DFT results

## monoclinic Ag2CdGeS2Se2 (C2, monoclinic)
DFT-r2SCAN results
volume: 24.6 Å³ per atom

## Mo2VSi6 (C222), on the lattice of Ti2VSi6
DFT-r2SCAN results
mean distance to the nearest neighbour: 2.516 Å
mean distance from the Mo site to its 10 nearest neighbours: 2.637 Å

## BaSr3Mg2As2P2 (Cm)
DFT-r2SCAN results
mean distance from As to its 2 nearest neighbours: 2.840 Å
mean distance from P to its 2 nearest neighbours: 2.594 Å

## monoclinic SrLaF5 (C2/c, monoclinic)
BEEF-vdW results
formation energy: -4.18 eV per atom

## MgCuGa (I4mm)
HSEsol results
theoretical band gap: 0.00 eV

## Pb2SeS3 (Pm)
SG4 results
formation energy: -0.22 eV per atom

## Zn2Hg2SeTe3 (P3m1)
DFT-r2SCAN results
volume: 30.5 Å³ per atom

## rock-salt NaF, -3% equibiaxial strain in (111)
HLE17 results
theoretical band gap: 8.66 eV
experiment: unstrained NaF (Fm-3m): band gap = 11.5 eV (approximate value)

## HgSnCl6 (R-3)
DFT-PBEsol results
hole mass (harmonic mean over directions): 1.598 m_e
shear modulus (Hill average): 7.94 GPa
Young's modulus (Hill average): 21.36 GPa
elastic constant C11: 30.61 GPa
elastic constant C12: 14.94 GPa

## orthorhombic ordered Sn0.1Ge0.3Si0.6 (Imm2, orthorhombic), +1.5% equibiaxial strain in (100)
DFT-HSE06 results
theoretical smallest direct gap: 0.543 eV
energy relative to the unstrained cell: 5.828 meV/atom
mean in-plane stress, positive in tension: 2.759 GPa

## hexagonal CaO (P6_3mc, hexagonal)
r2SCAN+rVV10 results
remark: without LO-TO splitting
highest zone-center phonon frequency: 484 cm⁻¹
experiment: CaO (Fm-3m): highest zone-centre phonon = 295 cm⁻¹ (infrared dielectric response)

## trigonal Cs2YScS4 (P-3m1, trigonal)
DFT-PBEsol results
bulk modulus: 48 GPa